Computed values

With r²SCAN+D3(BJ), we obtain for Bi2Se2Te in C2/m a calculated electronic band gap of 1.01 eV. Experimentally, Bi2Se2Te (alloy, R-3m) has a band gap of 0.25 eV (ARPES at 10-80 K).